Simulation summary

Compound & Space group & Case & Functional & Remark & Result & experimental value \\
\hline
V6MoRh & Cmmm & - & DFT (LDA) & - & average volume per atom 13 A^3/atom & - \\
ordered ZrSe$_{0.25}$S$_{0.75}$ & I4mm & - & DFT-HSE06 & - & average volume per atom 18 A^3/atom & - \\
NaLiTe & P4/nmm & - & DFT-PBEsol & - & lowest optical-branch frequency at the BZ center (negative for an imaginary mode) 69.30 cm-1; average lattice thermal conductivity at 300 K 2.416 W/(m·K); lattice thermal conductivity κ$_{⊥}$ (normal to c) at 300 K 2.545 W/(m·K); κ$_{L}$ along the c axis at 300 K 2.159 W/(m·K); direction-averaged lattice contribution to the thermal conductivity at 300 K with every element isotopically pure 2.512 W/(m·K); direction-averaged optical dielectric constant 5.308 & - \\
Sr$_{2}$Pd & Fm$\bar{3}$m & - & DFT-PBEsol & - & average volume per atom 33 A^3/atom & - \\
AlBN2 & Cm & at 3 GPa & HSE12 & - & calculated smallest direct gap 5.221 eV & - \\
LaAuSe$_{2}$ & Pnnm & ε$_{biax}$ = -4.5% in the (010) plane & PET-OMat-S+D3(BJ) (machine-learned potential) & - & average volume per atom 27 A^3/atom & - \\
Zr$_{3}$AlC & Pm$\bar{3}$m & - & N12 & - & near-Fermi-level density of states (DOS, window half-width ≈ 0.2 eV) 0.427 states/eV per atom; G$_{VRH}$ 102.8 GPa; VRH-averaged elastic modulus E 250.2 GPa; elastic stiffness constant C$_{11}$ 306.3 GPa; elastic stiffness constant C$_{12}$ 68.12 GPa; elastic stiffness constant C$_{44}$ 93.12 GPa & - \\
Mg$_{3}$Pt$_{2}$Cu & Cmmm & - & AM05 & - & average volume per atom 15 A^3/atom & - \\
AgCuAsO$_{4}$ & I$\bar{4}$ & - & SevenNet-0 (machine-learned potential) & - & average volume per atom 15 A^3/atom & - \\
Rb$_{2}$ZnBr$_{4}$ & I4/mmm & - & DFT-PBEsol & - & lowest optical-branch frequency at the BZ center (negative for an imaginary mode) 40.15 cm-1 & - \\
S & Cmme & - & rVV10 & doubtful: it relaxed to a cell whose proportions differ from the given one's by over 8%; without LO-TO splitting & top zone-centre optical mode 698 cm-1 & S (Fddd): highest zone-centre phonon 477 cm⁻¹ (the highest of the modes with A_g symmetry, below 20 K, by vibrational spectroscopy) \\
ordered Cd$_{0.8}$Hg$_{0.2}$S & I$\bar{4}$ & - & DFT-PBEsol & - & Debye temperature from elastic constants 205.5 K & - \\
TaZrSi$_{4}$ & Cm & - & MS2 & doubtful: it includes the strain energy of another functional's geometry & ΔH$_{f}$ 0.1 eV atom⁻¹ & - \\
VNb & Fd-3m & on the lattice of TaNb & MACE-MPA-0 (machine-learned potential) & - & lowest optical-branch frequency at the BZ center (negative for an imaginary mode) 114.4 cm-1 & - \\
Pb$_{3}$S$_{2}$Br$_{2}$ & C2/m & - & rSCAN & - & ΔH$_{f}$ -0.9 eV atom⁻¹ & - \\
SnSiO3 & R-3 & - & DFT (LDA) & doubtful: it relaxed to a cell whose proportions differ from the given one's by over 8% & average volume per atom 13 A^3/atom & - \\